With G0W0 with the Bethe-Salpeter equation (from r2SCAN), we obtain for Br4Mg2Na3P (R-3m) (remark: estimated for the indirect exciton, with the direct one at 3.87 eV) a computed optical gap by G0W0 and the Bethe-Salpeter equation of 3.72 eV.
With r2SCAN+rVV10, we obtain for ordered Cs0.5Na0.5BaI2 (P21/c) a formation energy of -1.59 eV per atom.
With r2SCANh, we obtain for Cs2O2STi (Cmcm) a volume of 23.1 Å³ per atom.
With DFT (r2SCAN), we obtain for HgMnSe4Sn (P222) a computed band gap of 0.63 eV.
With r2SCAN+U, we obtain for Mn2F5 (C2/m) a lead of parallel spins over the best other order of -8.4 meV per magnetic atom.
With DFT (r2SCAN), we obtain for CuH6Sr2 (P-3m1) a net magnetic moment of 0.00 μB per atom.
With DFT (PBE), we obtain for CrNbO4 (chromium niobate) (Pnc2) a largest atomic moment of 2.34 μB, a magnetisation of 0.53 T and a lead of parallel spins over the best other order of 5 meV per magnetic atom.
Calculations on tetragonal yttrium oxychloride with DFT (r2SCAN) yield a volume of 16.9 Å³ per atom. As measured, it has a volume of 16.75 Å³/atom (diffraction).